Computed values

hexagonal CaPd<sub>5</sub> (P6/mmm, No. 191) (-0.8% biaxial strain parallel to (0001)) was studied in r²SCAN, where its cell volume per atom equals 18 Å³/atom. When unstrained CaPd5 (P6/mmm) is measured, the volume is 16.15 Å³/atom (diffraction).
Within GGA-PBE, KLaNb2O6 (P4/mmm) (+5.4% shear strain between [001] and [100]) is found to have a computed energy band gap of 0.0 eV.
Within GGA-PBEsol, CuNi3Sn2Bi (Cm) (-1% uniaxial strain along [001]) is found to have a D(E) averaged from about 0.2 eV below to about 0.2 eV above E<sub>F</sub> of 0.499 states/eV per atom, an elastic strain energy of 0.400 meV per atom and a uniaxial tensile stress (negative in compression) of -0.948 GPa.
orthorhombic Na<sub>3</sub>CoNiO<sub>4</sub> (Cmcm, No. 63) was studied in PBE+U, where its cell volume per atom equals 13 Å³/atom.